crystal, symmetry, system, experiment, theory, remark, result
tungsten telluride, Pmn21, -, -, rVV10, -, DOS within ~0.4 eV of EF 0.296 states/eV per atom
Si6C5Ge, Pmm2, -, -, DFT (PBE), -, calculated bandgap 0.0 eV
Mg2SSe, P-4m2, "P substituting for Se, 1 in 8", -, DFT (PBEsol), -, substitution energy 3.1 eV
HfSSe, P-3m1, "two-dimensional crystal, number of layers: 4", -, SevenNet-l3i5+D3(BJ) (machine-learned potential), -, cleaving energy 0.4 J/m2
(110)-oriented Hf2CN surface, P4/mmm, film 6.8 angstroms in thickness, -, DFT (PBE), -, electron work function 2.9 eV
Mg6S2Se3Te, Pm, -, -, HSE06@PBE, -, calculated bandgap 2.6 eV
thortveitite (scandium disilicate), -, -, volume 11.47 Å³/atom (diffraction), PET-OMAD-S (machine-learned potential), -, V/N 11 Å3/atom
HfTi4N5, R-3m, "Pb substituting for Hf, 1 in 4", -, SevenNet-0 (machine-learned potential), -, substitution energy 6.7 eV
Al, Fm-3m, "(110) surface, 9.9 Å film", "Al (fcc, Fm-3m): mean surface energy 1.085 J/m² (polycrystal)", r2SCAN meta-GGA, doubtful: it includes the strain energy of another functional's geometry, surface energy 1.1 J/m2
(11-20)-oriented Si2CGe surface, P3m1, film 6.9 angstroms in thickness, -, r2SCAN meta-GGA, -, surface energy 0.4 J/m2
2H-MoSe2, P63/mmc, -, "a = 3.3, c = 12.8 Å (hexagonal)", PBE+D3(BJ), -, unit-cell parameter a 3.275 Å; unit-cell parameter c 12.71 Å
InAs, -, "(110) film, about 9 Å thick, with N for the outermost As", -, r2SCAN+D4, -, electron affinity 4.8 eV
Bi3Sb3Se4Te5, Cm, "two-dimensional crystal, number of layers: 2", -, optB88-vdW, doubtful, electron affinity 4.6 eV
(110)-oriented B19 AuTi surface, Pmma, film 3.6 angstroms in thickness, -, r2SCAN meta-GGA, -, electron work function 4.0 eV
AlInN2, P3m1, "neutral N vacancy defect (VN) (next to 1 Al and 3 In), 36-atom supercell", "Al0.5In0.5N (alloy, wurtzite, P63mc): optical gap 2.56 eV (film, sputtered on sapphire, degenerate n-type 10^20-10^21 cm-3, Burstein-Moss shifted)", DFT (PBEsol), -, calculated maximum bandgap in the neighbourhood of the Fermi energy 1.827 eV; calculated energy separation between the highest filled and lowest empty states 0.000 eV
(111)-oriented L12 Ni3Ti surface, Pm-3m, film 8.2 angstroms in thickness, -, r2SCAN+rVV10, -, electron work function 5.0 eV
bismuth(III) telluride, R-3m, "two-dimensional crystal, 1-layer slab", Bi2Te3 (R-3m): electron affinity 5.2 eV, PBE+D3(BJ), -, electron affinity 4.3 eV
Y2Te2S, -, sheet, -, DFT (PBE), -, electron affinity 5.0 eV
Ni4La2Si3Ge, Amm2, -, -, LAK, doubtful: it includes the strain energy of another functional's geometry, E_f -0.7 eV per atom
Ti3WSe5TeS2, P3m1, -, -, optB88-vdW, -, DOS within ~0.4 eV of EF 0.396 states/eV per atom
MoW3STe7, Pm, "two-dimensional crystal, 1-layer slab", -, DFT (PBEsol), doubtful: it includes the strain energy of another functional's geometry, E_f -0.2 eV per atom
Zn2SeTe, R3m, "neutral Te on the Se site (TeSe), 28-atom supercell", -, DFT (PBEsol), -, mean radial shift ⟨Δr⟩ of the defect's first neighbours (negative if inward) 0.133 Å; maximum change in position of a host atom 0.149 Å
CsI3, Pnma, "(001) surface, 5.2 Å film", bulk CsI3 (Pnma): band gap 1.79 eV (single crystal), MS2, -, calculated bandgap 2.5 eV
WTiLi2O6, R3, -, -, WC, -, calculated maximum bandgap in the neighbourhood of the Fermi energy 2.849 eV; calculated energy separation between the highest filled and lowest empty states 2.849 eV